Calculated properties

Within r²SCAN, hexagonal yttrium sesquioxide (space group P-3m1) is found to have an atomic volume of 13.5 Å3/atom. When Y2O3 (Ia-3) is measured, the volume is 15.07 Å³/atom (298 K, diffraction).

AgInCr4Se8 (space group F-43m) (-1.5% biaxial strain in the (111) plane) was studied in PBEsol, where its density of states N(E) averaged over approximately EF ± 0.4 eV equals 0.125 states/eV per atom, its spin polarization ratio near the Fermi energy equals 47.55 %, its largest atomic spin magnetic moment equals 2.769 μB, its E_strained − E_unstrained equals 3.824 meV atom⁻¹ and its average in-plane stress (tensile positive) equals -1.876 GPa.

VSn2NbS8 (space group P2/m) was studied in HSE06, where its largest atomic spin magnetic moment equals 1.810 μB.

orthorhombic iron ditelluride (-2% [010] uniaxial strain) was studied in PBE, where its atomic volume equals 21.1 Å3/atom. When unstrained FeTe2 (Pnnm) is measured, the volume is 21.44 Å³/atom (diffraction).

YLuO3 (space group P3m1) (-3% biaxial strain parallel to (0001)) was studied in HSE06@PBE, where its calculated direct band gap equals 5.971 eV.

Within PBE, double perovskite Ba2CoReO6 is found to have a formation enthalpy of -2.04 eV per atom.

Within GFN1-xTB (tight binding), FeSi-type cobalt monosilicide is found to have a B0 of 194 GPa. When it is measured, the bulk modulus is 207 GPa.

Ti2Ni2GaP (space group R3m) was studied in r²SCAN, where its elastic stiffness c33 equals 299.4 GPa and its elastic stiffness c44 equals 85.43 GPa.

vanadium difluoride (space group P42/mnm) (+1% biaxial strain parallel to (001)) was studied in PBE+U (remark: without LO-TO splitting), where its highest Γ-point phonon frequency equals 459 cm⁻¹.

Within PBE, vacancy-ordered double perovskite cesium chlorostannate is found to have a minimum optical phonon frequency ω_min at the Γ point (imaginary modes negative) of 40.35 cm⁻¹.

Within PBE, BST 50/50 (space group P4/mmm) (-1% biaxial strain parallel to (110)) is found to have an electron band mass of 0.58 m_0.

Within MACE-MPA-0 (machine-learned potential), Cu4Ag2GaSn (space group Amm2) (+1% biaxial strain parallel to (010)) is found to have an E_strained − E_unstrained of 0.397 meV atom⁻¹ and an average in-plane stress (tensile positive) of 0.424 GPa.

Within r2SCAN+D3(BJ), W2Sn2S5Te3 (space group P3m1) (-1% biaxial strain parallel to (0001)) is found to have a lattice parameter along the a axis of 3.339 Å, a unit-cell parameter c of 27.86 Å, a density of 7.088 g cm⁻³, an average distance from each atom to its closest neighbor of 2.690 Å, a minimum distance from Te to its nearest neighbors of 2.707 Å and a distance from tellurium to the furthest atom in its first coordination sphere of 3.806 Å.

W2MoSi6 (space group C2/m) was studied in PBEsol, where its density of states N(E) averaged over approximately EF ± 0.2 eV equals 0.085 states/eV per atom, its Voigt–Reuss–Hill shear modulus equals 196.4 GPa, its Young's modulus (Voigt–Reuss–Hill average) equals 457.9 GPa, its Poisson's ratio (Hill) equals 0.166, its polycrystalline longitudinal sound velocity equals 7.484 km s⁻¹ and its isotropic aggregate VS equals 4.737 km s⁻¹.

Within LDA, hexagonal InGaO3 (space group P63/mmc) (-1.5% biaxial strain in the (11-20) plane) is found to have a calculated direct band gap of 2.100 eV. When unstrained InGaO3 (β-Ga2O3 type, C2/m) is measured, the band gap is 3.3 eV (approximate).

CuMg (space group Pm-3m) was studied in optB88-vdW, where its formation enthalpy equals -0.13 eV per atom.

Y6ScAlN8 (space group C2/m) was studied in mBJ (remark: doubtful), where its electron band mass equals 0.32 m_0.

Within LDA, SnMoS4 (space group P2/m) is found to have a density of states N(E) averaged over approximately EF ± 0.2 eV of 0.401 states/eV per atom.

Within PBEsol, ordered Ge1.5Si1.5N4 (space group Pm) (+0.75% [100] uniaxial strain) is found to have a calculated direct band gap of 3.306 eV.

zinc blende ZnSe was studied in SevenNet-l3i5 (machine-learned potential), where its atomic volume equals 23.6 Å3/atom. Experiment gives it a volume of 22.55 Å³/atom (diffraction).

Na2NbBiO6 (space group R-3) was studied in MACE-MPA-0 (machine-learned potential) (remark: without LO-TO splitting), where its highest Γ-point phonon frequency equals 761 cm⁻¹.

MoAg (space group Cmmm) was studied in PW91, where its formation enthalpy equals 0.50 eV per atom.

Within PBE, NaLiS2 (space group P3m1) (P3m1 order with 75% unlike pairs) is found to have an electron band mass of 0.43 m_0.

LiAg7 (space group Fm-3m) was studied in MACE-MPA-0 (machine-learned potential), where its B0 equals 73 GPa.

Ga2AlN3 (space group Imm2) was studied in MACE-MPA-0 (machine-learned potential), where its atomic volume equals 11.3 Å3/atom.

In2GaAlP4 (space group Cm) (constrained to the In2GaAlAs4 lattice) was studied in r²SCAN, where its average distance from each atom to its closest neighbor equals 2.498 Å and its mean distance d_avg of the 4 nearest atoms from the P site equals 2.551 Å.

Within PET-OMAD-S (machine-learned potential), NbSiC2 (space group Pm) (remark: without LO-TO splitting) is found to have a highest Γ-point phonon frequency of 877 cm⁻¹.

SnAl6 (space group C2/m) was studied in PBEsol, where its atomic volume equals 17.9 Å3/atom.

LaAgTi2O6 (space group P4/mmm) (+3.6% biaxial strain in the (001) plane) was studied in PBE (remark: doubtful), where its E_strained − E_unstrained equals 26.21 meV atom⁻¹.

LaCo9Si4 (space group I4/mcm) was studied in PBE, where its lattice parameter along the a axis equals 7.758 Å and its unit-cell parameter c equals 11.51 Å. As measured, it has a = 7.833, c = 11.566 Å (tetragonal LaFe9Si4-type, single crystal, 300 K, single-crystal X-ray diffraction).

TaWS2Te2 (space group Cm) (+3% [010] uniaxial strain) was studied in rev-vdW-DF2, where its calculated band gap equals 0.00 eV.

MoAl2 (space group I41/amd) (at 4 GPa) was studied in PBE, where its atomic volume equals 14.8 Å3/atom.